First-principles data

BaCaAu2P2 in C2/m by PBEsol => mean atomic volume 22 Å³/atom
hexagonal Na3P in P6_3/mmc by PBEsol => second-order elastic constant C33 61.86 GPa, second-order elastic constant C44 11.25 GPa, Poisson's ratio νH in the Hill approximation 0.253, longitudinal wave speed cL in a polycrystal 5.081 km/s, polycrystalline transverse sound velocity 2.920 km/s, ΘD (elastic) 339.1 K
Rh2CdIn in P4/mmm by AM05 => lowest optical phonon frequency at Γ (imaginary shown as negative) 136.3 cm⁻¹
MgNbVO2F8 in Cm by HSE06+D3(BJ) => lowest optical phonon frequency at Γ (imaginary shown as negative) 50.23 cm⁻¹
K2Li2TiTe4 in C222 by HSE06 => formation enthalpy -1.1 eV per atom
AgCuAl6 in Fm-3m by TM (remark: doubtful) => near-Fermi-level density of states (DOS, window half-width ≈ 0.2 eV) 0.417 states/eV per atom
CaLaNi in Cmcm by HSE06 => near-Fermi-level density of states (DOS, window half-width ≈ 0.2 eV) 0.654 states/eV per atom
AuC4N3 in Ima2 by LDA => hole effective mass mh* harmonically averaged over directions 1.829 mₑ
MgCdPb2P4 in I-4 by LDA => mean atomic volume 26 Å³/atom
Sr4Au2AsP in P2/m by PET-MAD-S 1.6+D3(BJ) (machine-learned potential) => lowest optical phonon frequency at Γ (imaginary shown as negative) 23.04 cm⁻¹
Ba4FeCuO6 in C2/m by PBEsol => bulk modulus K 82 GPa
fcc Cu, under uniaxial strain of +1% in the [110] direction by EAM (force field) => mean atomic volume 12 Å³/atom [expt.: unstrained Cu (Fm-3m): volume 11.83 Å³/atom (diffraction)]
Ba2Se3 in I4_1md by HSE06 => theoretical electronic band gap 1.6 eV
spinel Si3N4, under uniaxial strain of +1.6% in the [001] direction by PBEsol => mean atomic volume 8 Å³/atom [expt.: unstrained Si3N4 (P63/m): volume 10.42 Å³/atom (diffraction)]
CuAlSn2O6 in R3, P = 16 GPa by r2SCAN => lowest optical phonon frequency at Γ (imaginary shown as negative) 109.7 cm⁻¹
L12 ZrRh3 by HSE03 => theoretical electronic band gap 0.0 eV